Computed values

Cu2Al3 (space group R-3m) by EAM (force field) (remark: doubtful: it relaxed to a cell whose proportions differ from the given one's by over 8%) -> volume 14.9 Å3/atom
MgB<sub>2</sub>C<sub>2</sub> (space group Pnnm) by PBEsol -> volume 9.2 Å3/atom
scandium orthoaluminate (space group R3c), at 4 gigapascals by LDA -> volume 9.2 Å3/atom; vs expt.: ScAlO3 (Pnma) at ambient pressure: volume = 9.30 Å³/atom (293 K, diffraction)
SnSi4C5 (space group R3m) by PBE -> volume 11.6 Å3/atom